First-principles data

Fe2Rh8PtAuGa4 (I4/mmm) was studied in r²SCAN (remark: doubtful: it relaxed to a cell whose proportions differ from the given one's by over 8%), where its E_form equals -0.41 eV atom⁻¹. CrIr3 (Pm-3m) was studied in PET-OMat-S (machine-learned potential), where its E_form equals -0.21 eV atom⁻¹. RuPN (Pmn21) was studied in GGA-PBEsol, where its E_form equals -0.29 eV atom⁻¹. Within LDA, MoSi2-type Au2Al (I4/mmm) (remark: doubtful: it includes the strain energy of another functional's geometry) is found to have an E_form of -0.36 eV atom⁻¹. When Au2Al (phase not stated) is measured, the formation enthalpy is -25 kcal/mol (298 K). Within LDA, Ta2Nb2Cr3 (P3m1) (remark: doubtful: it includes the strain energy of another functional's geometry) is found to have an E_form of 0.03 eV atom⁻¹. PbCdSn2S4 (C2/m) was studied in PET-MAD-S 1.6 (machine-learned potential), where its E_form equals -0.57 eV atom⁻¹. Within rVV10, ordered GeTe0.25Se0.75 (R-3m) is found to have an E_form of -0.21 eV atom⁻¹. TaAs (P63/mmc) was studied in SevenNet-l3i5 (machine-learned potential), where its E_form equals -0.49 eV atom⁻¹. CaMg6Y2 (P6/mmm) was studied in MACE-MPA-0 (machine-learned potential), where its E_form equals -0.07 eV atom⁻¹. Within PET-OMat-S (machine-learned potential), Ti2CuAlPt (Amm2) is found to have an E_form of -0.54 eV atom⁻¹. Zr3MoC2N2 (Cm) was studied in r²SCAN, where its E_form equals -1.20 eV atom⁻¹. Bi2WO6 (C2/m) was studied in LDA (remark: doubtful: it includes the strain energy of another functional's geometry), where its E_form equals -2.02 eV atom⁻¹. In experiments on Bi2WO6 (Pca21), the formation enthalpy is -1441 kJ/mol (oxide-melt solution calorimetry). CaAgGe2 (Pnma) was studied in GGA-PBEsol, where its E_form equals -0.40 eV atom⁻¹. Within LDA, LaY2In3Se6 (C2/m) (remark: doubtful: it includes the strain energy of another functional's geometry) is found to have an E_form of -1.26 eV atom⁻¹. CuNiV2O7 (Cc) was studied in GGA-PBEsol, where its E_form equals -1.72 eV atom⁻¹. Within HSE, CaZr5N6 (C2/m) (remark: doubtful: it includes the strain energy of another functional's geometry) is found to have an E_form of -1.76 eV atom⁻¹. Within r²SCAN, Ta2WB6 (R-3m) is found to have an E_form of -0.45 eV atom⁻¹. Within r²SCAN, ordered SrPbSi0.75Ge0.25 (Pm) is found to have an E_form of -0.30 eV atom⁻¹. Within GGA-PBEsol, Mg2Zn4Se2S3Te (Cm) is found to have an E_form of -0.84 eV atom⁻¹. Within GGA-PBEsol, La4Co3PdGe4N4 (I-42m) is found to have an E_form of -0.92 eV atom⁻¹. Ru3RhAl4 (P4/mmm) was studied in r²SCAN, where its E_form equals -0.85 eV atom⁻¹. Within HSE, Zn4SnSiGe2P8 (Cm) (remark: doubtful: it includes the strain energy of another functional's geometry) is found to have an E_form of -0.18 eV atom⁻¹. SrCa2Zn2 (Cmmm) was studied in r²SCAN+SOC (remark: doubtful: it includes the strain energy of another functional's geometry), where its E_form equals -0.19 eV atom⁻¹. HfMoCN (P31m) was studied in r²SCAN+rVV10, where its E_form equals -0.66 eV atom⁻¹.